DFT results

zinc-blende TaN in F-43m | TPSS | volume: 13.4 Å³/atom; vs experimental value: TaN (P6/mmm): volume = 11.28 Å³/atom (diffraction)
cubic double perovskite Ba<sub>2</sub>BiTaO<sub>6</sub>, pressure: 10 GPa | HSE06+BSE | refractive index at 589 nm with excitons: 2.379
Ti3WCN2 in Imm2 | PET-OMAD-S (machine-learned potential) | shear modulus (Hill average): 142.4 GPa | Young's modulus (Hill average): 357.8 GPa | Poisson's ratio (Hill average): 0.256 | longitudinal speed of sound in a polycrystal: 7.296 km/s | transverse speed of sound in a polycrystal: 4.178 km/s | elastic Debye temperature: 627.4 K
cubic W<sub>3</sub>Au in Pm-3n, no. 223, ε = +1.6% along [111], all other strain components zero | r²SCAN+SOC (remark: doubtful) | density of states within about 0.2 eV of the Fermi level: 0.664 states/eV per atom